SbNbS4 in P-6m2 by LDA → average volume per atom 19.4 A^3/atom
Al4CuRu in Cmmm, biaxially strained by -1% in the (100) plane by SevenNet-l3i5 (machine-learned potential) → average volume per atom 14.0 A^3/atom
K5AgTe3 in P-62m, at 0.5 GPa by PET-MAD-S 1.6 (machine-learned potential) → average volume per atom 41.7 A^3/atom
ordered W0.75Mo0.25O3 in I4mm by PET-MAD-S 1.6 (machine-learned potential) → average volume per atom 14.0 A^3/atom
CuPbO2 in P4/mmm by MACE-MPA-0 (machine-learned potential) → average volume per atom 14.2 A^3/atom
BVC2 in R3m by MACE-MPA-0 (machine-learned potential) → average volume per atom 8.9 A^3/atom
TaNb2WO8 in P-1 by r²SCAN → average volume per atom 11.6 A^3/atom
cesium tin(IV) chloride (Cs2SnCl6) in Fm-3m, at 1 GPa by PBEsol → average volume per atom 28.7 A^3/atom [experiment: Cs2SnCl6 (Fm-3m) at ambient pressure: volume = 30.77 Å³/atom (diffraction)]
HfGeSi4N8 in I-4, +1.5% uniaxial strain along [001] by GFN1-xTB (tight binding) → average volume per atom 11.4 A^3/atom
BiZnCuS4 in I-4, at 0.5 GPa by PET-MAD-S 1.6 (machine-learned potential) → average volume per atom 22.8 A^3/atom
Cd2Sn2SeTe3 in Pmm2, -2.4% uniaxial deformation along [001] by rev-vdW-DF2 → average volume per atom 28.6 A^3/atom
MoRe2O9 in P4/mmm, biaxially strained by +2.4% in the (001) plane by PBE → average volume per atom 14.3 A^3/atom
MnCuSb in I-4m2, -1% uniaxial deformation along [001] by PBEsol → average volume per atom 17.8 A^3/atom
ReWTe4 in P-6m2 by rev-vdW-DF2 → average volume per atom 25.7 A^3/atom
Sn3Zn3Pt10 in Amm2, biaxially strained by -2.4% in the (100) plane by PBEsol → average volume per atom 15.4 A^3/atom
Hf2SrBaO6 in R3m by MACE-MPA-0+D3(BJ) (machine-learned potential) → average volume per atom 14.3 A^3/atom